Calculated properties

formula  space group  system  theory  volume [Å³ per atom]  observed
BiSb3S3  R-3m, #166  biaxial ε∥ = +1%, (0001) plane  r2SCAN+D3(BJ)  27.1  -
MnFeCd  Pnma  -  r²SCAN  15.8  -
Sn2PbBi2  I4/mmm, #139  -  optB86b-vdW  31.6  -
Ca4ZnTe5  R-3m, #166  -  GGA-PBEsol  29.5  -
Ag9Pt  Pmmm, #47  -  PET-MAD-S 1.6 (machine-learned potential)  17.2  -
Bi2MoO6  I-42m, #121  -  rMS-RPBEl  16.1  Bi2MoO6 (Pca21): volume 13.62 Å³/atom (diffraction)
La2PdAuAg4  P1, #1  P1 ordered phase, 67% dissimilar pairs  GGA-PBEsol  20.6  -
C3H3BrN2O3  P21/m, #11  biaxial ε∥ = -0.5%, (001) plane  HSE06+D3  12.2  -